Computed values

* wurtzite BP (space group P63mc), +1.5% uniaxial strain along [11-20]: DFT-PBE (remark: without LO-TO splitting) highest Γ-point phonon frequency 791 1/cm; vs observed: unstrained BP (zinc blende, F-43m): highest zone-centre phonon 794 cm⁻¹ (300 K, Raman scattering)
* Hf3 P2 S3 (space group P-62m, hexagonal): PET-MAD-S 1.6 (machine-learned potential) (remark: without LO-TO splitting) highest Γ-point phonon frequency 403 1/cm
* 2H-WSe2 (space group P63/mmc, hexagonal), -0.75% biaxial strain parallel to (0001): PBE+D3(BJ) (remark: without LO-TO splitting) highest Γ-point phonon frequency 307 1/cm; vs observed: unstrained WSe2 (P63/mmc): highest zone-centre phonon 310 cm⁻¹ (resonant Raman scattering)
* Pb2HfZrO6 (space group P4/mmm), at 3 GPa: DFT-PBEsol (remark: without LO-TO splitting) highest Γ-point phonon frequency 787 1/cm
* ordered Cd0.5Hg0.5S0.5Se0.5 (space group P3m1, trigonal), uniaxial strain ∥ [0001]: -1.6%: Stillinger-Weber (force field) (remark: without LO-TO splitting) highest Γ-point phonon frequency 347 1/cm
* rutile TiO2 (space group P42/mnm, tetragonal): DFT-PBE (remark: without LO-TO splitting) highest Γ-point phonon frequency 771 1/cm; vs observed: highest zone-centre phonon 826 cm⁻¹ (rutile, Raman-active B2g mode)
* B2 FeAl: DFT-PBE (remark: without LO-TO splitting) highest Γ-point phonon frequency 346 1/cm
* F6 Pt1 Rb2 (space group P-3m1, trigonal), [11-20], [1-100] shear strain component = +1.5%: DFT-PBE (remark: without LO-TO splitting) highest Γ-point phonon frequency 550 1/cm
* Ba2 O9 Sr1 Zr3 (space group Pmm2, orthorhombic): MACE-MPA-0 (machine-learned potential) (remark: without LO-TO splitting) highest Γ-point phonon frequency 765 1/cm
* cubic PbZrO3, at 4 gigapascals: DFT-PBEsol (remark: without LO-TO splitting) highest Γ-point phonon frequency 589 1/cm
* Ga2 Li1 Ru1 (space group Fm-3m, cubic): DFT-PBE (remark: without LO-TO splitting) highest Γ-point phonon frequency 384 1/cm
* Ba2 La1 Nb1 O6 (space group C2/m, monoclinic): DFT-PBE (remark: without LO-TO splitting) highest Γ-point phonon frequency 732 1/cm
* Mo1 Si1 Sn1 (space group P3212, trigonal): MACE-MPA-0 (machine-learned potential) (remark: without LO-TO splitting) highest Γ-point phonon frequency 248 1/cm
* Au3 In1 Pd4 (space group P-3m1, trigonal): PET-MAD-S 1.6 (machine-learned potential) (remark: without LO-TO splitting) highest Γ-point phonon frequency 195 1/cm
* wurtzite InP (space group P63mc, hexagonal): MACE-MPA-0 (machine-learned potential) (remark: without LO-TO splitting) highest Γ-point phonon frequency 319 1/cm; vs observed: InP (zinc blende (B3), F-43m): highest zone-centre phonon 306.9 cm⁻¹ (confocal micro-Raman)
* Cd1 Mn1 Se2 (space group R3m, rhombohedral): DFT-PBEsol (remark: not the ground state; without LO-TO splitting) highest Γ-point phonon frequency 224 1/cm
* Mo1 S4 Zr1 (space group P-6m2, hexagonal): GFN1-xTB (tight binding) (remark: doubtful: it relaxed to a cell whose proportions differ from the given one's by over 8%; without LO-TO splitting) highest Γ-point phonon frequency 366 1/cm
* Fe1 Mo1 Sn1 (space group P63/mmc, hexagonal): PET-OMat-S (machine-learned potential) (remark: without LO-TO splitting) highest Γ-point phonon frequency 227 1/cm
* ordered Hf0.2Zr0.8Se2 (space group R-3m, rhombohedral): MACE-MPA-0 (machine-learned potential) (remark: without LO-TO splitting) highest Γ-point phonon frequency 223 1/cm
* Mg2 O5 Sn3 (space group R3m, rhombohedral): SevenNet-0 (machine-learned potential) (remark: without LO-TO splitting) highest Γ-point phonon frequency 521 1/cm
* CdHgPBr (space group Pmm2), +1.5% uniaxial strain along [010], other dimensions held: DFT-PBEsol (remark: without LO-TO splitting) highest Γ-point phonon frequency 359 1/cm
* TaNbFe4In2 (space group R-3m): MACE-MPA-0 (machine-learned potential) (remark: without LO-TO splitting) highest Γ-point phonon frequency 223 1/cm
* ordered W0.5Mo0.5SeTe (space group P-6m2, hexagonal), uniaxial strain ∥ [1-100]: +2.25%: optB88-vdW (remark: without LO-TO splitting) highest Γ-point phonon frequency 278 1/cm
* Ag1 In1 (space group C2/m, monoclinic), -3.6% biaxial strain parallel to (001): DFT-PBEsol (remark: without LO-TO splitting) highest Γ-point phonon frequency 163 1/cm